Benchmark for AlB2-type MgB2 (P6/mmm)

Bulk modulus: calculated: RPA, on the r2SCAN structure 146 GPa; revPBE 143 GPa; BEEF-vdW 150 GPa; HSE06+D3 163 GPa; vdW-DF2 141 GPa; optB86b-vdW 149 GPa; DFT-HSE06 154 GPa; r2SCAN, Reuss's bound at 300 K 142 GPa; vdW-DF3-opt2 149.6 GPa; SCAN, Reuss's bound, as under hydrostatic pressure 151 GPa; DFT-r2SCAN 153 GPa; PBE0 153 GPa; DFT-PBEsol 152.5 GPa; DFT (LDA) 160.8 GPa | lab: 155 GPa (hexagonal MgB2 (AlB2 type), powder, 300 K, synchrotron x-ray diffraction in diamond anvil cell); 151 GPa; 143.9 GPa (ceramic, resonant ultrasound spectroscopy)
Debye temperature: calculated: DFT (LDA) 1064 K; PBE0 1067 K; DFT-r2SCAN 1068 K; DFT-PBE 1025 K; r2SCAN+D3 1061 K; vdW-DF-cx 1014 K; vdW-DF3-opt2 1013 K; DFT-HSE06 1066 K; r2SCAN+rVV10 1046 K; BEEF-vdW 1019 K; DFT-PBEsol 1052 K; PBE+D3 1047 K; optB88-vdW 1002 K; revPBE 994 K | lab: 750 K (calorimetric, from zero-field background analysis, specific heat); 1050 K (calorimetric, specific heat)
Thermal expansion at 300 K: calculated: r2SCAN, quasi-harmonic to first order 8.5 10⁻⁶/K; DFT-r2SCAN 8.8 10⁻⁶/K; PBEsol, quasi-harmonic to first order 8.6 10⁻⁶/K; PET-OMAD-S (machine-learned potential) 5.21 10⁻⁶/K; DFT-PBEsol 8.231 10⁻⁶/K; DFT (LDA) 7.828 10⁻⁶/K | lab: 8.1 10⁻⁶/K; 8.3 10⁻⁶/K (298 K, approximate value)